| Compound | expt. | Method | Volume [Å³ per atom] |
|---|---|---|---|
| AlSb (aluminium antimonide) | volume = 28.86 Å³/atom (diffraction) | DFT (PBE) | 30.1 |
| rock-salt strontium monoxide | volume = 14.99 Å³/atom (diffraction) | PET-OMat-S (machine-learned potential) | 17.6 |